Computed values

Y2Ru3Si3 (#59) by DFT-r2SCAN → volume 17.8 Å³ per atom
CdAl31As31Po (#160) by r²SCANh → volume 23.1 Å³ per atom
MgCuAl2GeAs3S2 (#21) by DFT-r2SCAN → volume 21.6 Å³ per atom
Bi4Au2O9 (#114) by DFT-r2SCAN → volume 15.4 Å³ per atom [observed: Bi4Au2O9 (Pbca): volume = 15.05 Å³/atom (diffraction)]
HgSc2HfS6 (#12) by DFT-r2SCAN → volume 25.2 Å³ per atom
tetragonal copper cadmium germanium selenide by r²SCAN+rVV10 → volume 22.8 Å³ per atom
ScPtP (#216) by DFT-r2SCAN → volume 18.0 Å³ per atom
AlVO3 (#148) by DFT-r2SCAN → volume 9.3 Å³ per atom
Sc3SbTe (#129) by DFT-r2SCAN → volume 24.1 Å³ per atom
SrZnSi (#187) by revTPSS → volume 23.6 Å³ per atom
CsSi3P2 (#36) by r²SCAN+rVV10 → volume 24.2 Å³ per atom
RbK2Y3Pt12 (#164) by DFT-r2SCAN → volume 19.4 Å³ per atom
CsCe12O24 (P2/m) by DFT-r2SCAN → volume 15.3 Å³ per atom
CaY14HfON15 (P4/mmm) by r²SCAN+D4 → volume 14.3 Å³ per atom
CuNiF6 (#148) by r²SCAN+U+rVV10 → volume 10.9 Å³ per atom
MgNi4O5 (#194) by r²SCAN+U → volume 9.2 Å³ per atom
Pd3Pb3Bi4 (#83) by DFT-r2SCAN → volume 26.2 Å³ per atom
Bi3Ni2CoO8 (#26) by r²SCAN+U → volume 13.2 Å³ per atom
germanium(II) sulfide (#198) by r²SCAN+rVV10 → volume 22.4 Å³ per atom [observed: GeS (Pnma): volume = 20.54 Å³/atom (diffraction)]
bismuth sulphide (#186) by rev-vdW-DF2 → volume 26.4 Å³ per atom [observed: Bi2S3 (Pnma): volume = 25.36 Å³/atom (diffraction)]
RaSrTa2O7 (#71) by DFT-HSE06 → volume 14.8 Å³ per atom
Ni3Si2 (#63) by DFT-r2SCAN → volume 11.1 Å³ per atom
MnTi3O8 (#10) by r²SCAN+U → volume 11.7 Å³ per atom
BeV2O6 (P-1) by r²SCAN+U → volume 14.9 Å³ per atom
Ba2Fe2As4O11 (#140) by r²SCAN+U → volume 16.1 Å³ per atom
NiHf2S4 (C2/m) by DFT-r2SCAN → volume 18.9 Å³ per atom
Zr5N6 (C2/m) by DFT-r2SCAN → volume 13.0 Å³ per atom
tricalcium orthophosphate (#148) by DFT-r2SCAN → volume 11.4 Å³ per atom [observed: Ca3(PO4)2 (R-3m): volume = 11.42 Å³/atom (diffraction)]
ZnBeSi2N4 (Pc) by DFT-HSE06 → volume 9.3 Å³ per atom
LaAcAl2O6 (#225) by DFT-r2SCAN → volume 11.2 Å³ per atom
Ba2CuInS4 (#82) by DFT-HSE06 → volume 26.1 Å³ per atom
ThSiC2 (#122) by DFT-r2SCAN → volume 14.0 Å³ per atom